## tetragonal NaFeO2 (space group No. 92)
PBEsol results
volume: 13.7 Å³/atom
experimental value: NaFeO2 (Pna21): volume = 13.60 Å³/atom (diffraction)